Crystal & Symmetry & Case & Theory & Remark & Result & expt. \\
\hline
Sc₂AgAsSe₂ & I4̄m2, No. 119 & - & r²SCAN & - & density 4.292 g/cm³; mean distance to the nearest neighbour 2.600 Å; lattice constant a 4.319 Å; lattice constant c 17.87 Å; mean distance from the Sc site to its 4 nearest neighbours 2.607 Å & - \\
NbLaS₄ & I4₁/a, No. 88 & - & r²SCAN & - & computed band gap 1.58 eV & - \\
Ga₂Na₂S₃Se & C2, No. 5 & - & HISS & - & bulk modulus 39 GPa & - \\
Sc₂AsSe & R3̄m, No. 166 & - & DFT-LDA & - & volume 19.3 Å³/atom & - \\
NiTi₂ & I4/mmm, No. 139 & using the Ti₂Pd cell parameters & HSE & without LO-TO splitting & highest zone-center phonon frequency 292 cm-1 & - \\
CuLi₄NBrCl & Imm2, No. 44 & -0.5% biaxial strain parallel to (010) & HSE & - & computed band gap 2.38 eV & - \\
Ta2WTi2C5 & P3m1 & - & GGA-PBEsol & - & lowest optical phonon at the zone centre (negative if imaginary) 34.32 cm⁻¹ & - \\
Sc2PdAl6 & P-3m1 & - & HISS & - & computed band gap 0.00 eV & - \\
Sn₃Ge₄C & P3m1, No. 156 & P = 3 GPa & HSE & - & density of states within about 0.2 eV of the Fermi level 0.083 states/eV per atom & - \\
MgAu2Sn & Fm-3m & - & HISS+SOC & without LO-TO splitting & highest zone-center phonon frequency 188 cm-1 & - \\
PbCd₂O₄ & C2/m, No. 12 & - & HISS+SOC & - & computed smallest direct gap 2.008 eV & - \\
ZrRhPdAg & Pmmm & - & GGA-PBEsol & - & lowest optical phonon at the zone centre (negative if imaginary) 130.1 cm⁻¹ & - \\
chalcopyrite ZnSiSb₂ & - & - & PBEsol+D3(BJ) & doubtful & mean electron effective mass 0.04 m_e & - \\
CuAgB2S4 & I-4 & -1.2% biaxial strain in the (100) plane & GGA-PBEsol & - & energy relative to the unstrained cell 1.950 meV/atom; mean in-plane stress, positive in tension -1.774 GPa & - \\
Zn₄AgInY₆ & I4/mmm, No. 139 & - & MACE-MPA-0 (machine-learned potential) & - & formation energy -0.39 eV/atom & - \\
Cd2HgZnTe4 & Cm & - & Stillinger-Weber (force field) & without LO-TO splitting & highest zone-center phonon frequency 256 cm-1 & - \\
AuKS₂ & Pmmm, No. 47 & - & MGGAC & - & mean electron effective mass 0.39 m_e & - \\
Cu2ZnSnSe4 & I-42m & -1% biaxial strain in the (110) plane & GGA-PBEsol & - & volume 22.4 Å³/atom & unstrained Cu2ZnSnSe4 (I-42m): volume 22.93 Å³/atom (diffraction) \\
AuAg₂Na₃F₆ & C2/m, No. 12 & (001) in-plane biaxial strain of +1.6%, no out-of-plane cell relaxation & GGA-PBEsol & - & energy relative to the unstrained cell 1.470 meV/atom; mean in-plane stress, positive in tension 0.942 GPa & - \\
Sn₃Ti₂S₇Se₃ & P3m1, No. 156 & - & PET-OMAD-S+D3(BJ) (machine-learned potential) & - & bulk modulus 47 GPa & - \\
Al₂PtRh & Pmmm, No. 47 & - & r²SCAN & - & density 10.58 g/cm³; mean distance to the nearest neighbour 2.616 Å; lattice constant a 2.922 Å; lattice constant b 3.289 Å; lattice constant c 5.746 Å; mean distance from the Rh site to its 12 nearest neighbours 2.702 Å & - \\
beta-MnNi & - & -1.6% [110] uniaxial strain & GGA-PBEsol & - & volume 11.8 Å³/atom & unstrained MnNi (Pm-3m): volume 13.23 Å³/atom (diffraction) \\
Al₂In₂PAs₃ & P3m1, No. 156 & - & DFT-LDA & - & formation energy -0.32 eV/atom & - \\
Zn₂MgO₃ & I4/mmm, No. 139 & +1.6% biaxial strain parallel to (001) & GGA-PBEsol & without LO-TO splitting & highest zone-center phonon frequency 525 cm-1 & - \\